The (100) facet of cerium cobalt germanide CeCoGe₃ [#107] (4.3 Å slab) was studied in PET-OMat-S (machine-learned potential), where its E_surf equals 0.89 J m⁻². indium monoselenide (InSe) [#12] was studied in rev-vdW-DF2, where its incompressibility equals 26 GPa. When it is measured, the bulk modulus is 44 GPa (equation-of-state fit). A H-on-O substitution (HO) (next to 1 In and 2 Ta) in wolframite-type indium tantalate (with 3.12% hydrogen) was studied in EV93, where its net spin magnetic moment per cell equals 0.995 μB and its maximum site-projected spin moment equals 0.286 μB. SnPb₄SSe₄ [#87] was studied in DFT (r2SCAN), where its electron band mass equals 0.14 mₑ. Within DFT (r2SCAN), a (100) film of Pt2Ag5 (about 9 Å thick ({310} on the underlying cubic axes), with Au for the outermost Ag) is found to have a work function φ of 5.15 eV. intermetallic Ca₂TiIr₃ [#194] was studied in DFT-PBEsol, where its DOS near EF (about ±0.4 eV) equals 0.697 states/eV per atom. The (100) surface of Na4LiI5 [Immm] (4.4 Å film) was studied in hybrid DFT (HSE06), where its CBM depth below vacuum equals 2.04 eV. SnHgAg₂S₂Se₂ [#1] was studied in DFT (r2SCAN), where its mass per unit volume equals 5.957 g/cc, its average distance from each atom to its closest neighbor equals 2.503 Å, its length of lattice vector a equals 7.307 Å, its unit-cell parameter b equals 7.316 Å, its c-axis lattice parameter equals 8.344 Å and its Ag–neighbour distance averaged over the 4 closest atoms equals 2.596 Å. Within PET-MAD-S 1.6 (machine-learned potential), the (100) facet of intermetallic Nb₄Au [#12] (6.7 Å slab) is found to have an E_surf of 3.41 J m⁻². Hg3Zn2S5 [Cm] was studied in DFT (r2SCAN), where its enthalpy of formation equals -0.49 eV per atom. Within r2SCAN-L, nickel(II) oxide (NiO) [#131] is found to have a DOS near EF (about ±0.4 eV) of 0.427 states/eV per atom. Within DFT (LDA), a Sn-on-In substitution (SnIn) in magnesium zirconium indium carbide MgZr₄InC₂ [#187] (1/4 substitution) is found to have a DOS near EF (about ±0.4 eV) of 0.539 states/eV per atom. A Bi-on-Ca substitution (BiCa) in CuLaCaSSe₂ [#63] (1/6 substitution) was studied in DFT-PBEsol, where its substitutional energy equals 4.40 eV. A neutral U vacancy defect (VU) in U₂O₂Te [#139] (supercell size: 25 atoms) was studied in DFT-PBEsol, where its average nearest-neighbor outward relaxation at the defect site equals 0.157 Å and its largest displacement of a host atom equals 0.158 Å. Within DFT (LDA), the (001) surface of CoGa2Al6 [Immm] (12.4 Å film) is found to have a calculated band gap Eg of 0.00 eV. A neutral In vacancy defect (VIn) (site 3 of 3) in ordered BaIn₂Ge₀.₅Sn₁.₅ [#115] (supercell size: 30 atoms) was studied in DFT (r2SCAN), where its average nearest-neighbor outward relaxation at the defect site equals -0.338 Å and its largest displacement of a host atom equals 0.598 Å.